Computed values

crystal  space group  case  theory  remark  result  lab value
CrB-type vanadium monoboride(100) slab  Cmcm  7.5 Å thin film  PET-OMAD-S (machine-learned potential)  -  surface energy per unit area 4.33 J/m2  -
orthorhombic Ba2Mg4GaSn3  C222  -  optB88-vdW  -  density of electronic states g(E) within roughly 0.4 eV on either side of the Fermi level 0.361 states/eV per atom  -
Sc2SiS  -  (11-20)-oriented slab, approx. thickness: 7 Å, orientation: {110} (parent cubic basis), substitution: Ga for outermost Sc  HSEsol+SOC  -  density of electronic states g(E) within roughly 0.2 eV on either side of the Fermi level 0.224 states/eV per atom  -
rhombohedral TaWMoCo9  R3m  Nb_Ta, 1-in-4 replacement  BEEF-vdW  -  density of electronic states g(E) within roughly 0.4 eV on either side of the Fermi level 0.991 states/eV per atom  -
monoclinic Co2Pt2Cu3(100) slab  C2/m  10.2 Å thin film  GGA-PBEsol  -  net spin moment 0.58 μB per atom  -
orthorhombic Te2SeO7  Pmn2_1  two-dimensional structure, 2-layer  PBEsol+D3  -  harmonic average of the effective mass of holes over crystal directions 1.323 m0  -
tetragonal BaCaSrFeO6  I-4  -  r²SCAN  -  net spin moment 0.40 μB per atom  -
AlB2-type TiB2  P6/mmm  (10-11) surface, 6.1 Å film  HSE  doubtful: it includes the strain energy of another functional's geometry  surface energy per unit area 3.39 J/m2  -
tetragonal Ba5Mg4Ga  P4/mmm  -  GGA-PBEsol  -  formation energy per atom -0.12 eV atom⁻¹  -
monoclinic MgGe2O5  C2/c  Sb_Ge (4-fold site), 1-in-8 replacement  DD-PBE0  -  theoretical maximum bandgap in the neighbourhood of the Fermi energy 2.261 eV; theoretical E_LUMO − E_HOMO 2.098 eV; total magnetic moment per cell 1 μB; largest local magnetic moment (spin contribution) 0.202 μB  -
tetragonal CuNb2Sb3  P-4m2  -  WC  -  theoretical electronic band gap 0.00 eV  -
D019 Fe3Ge  P6_3/mmc  -  HSE  -  density of electronic states g(E) within roughly 0.4 eV on either side of the Fermi level 0.337 states/eV per atom; spin polarization near EF -33.62 %; largest local magnetic moment (spin contribution) 3.105 μB  ordered moment = 2 μB (hexagonal kagome, Mn3Sn type, for Fe)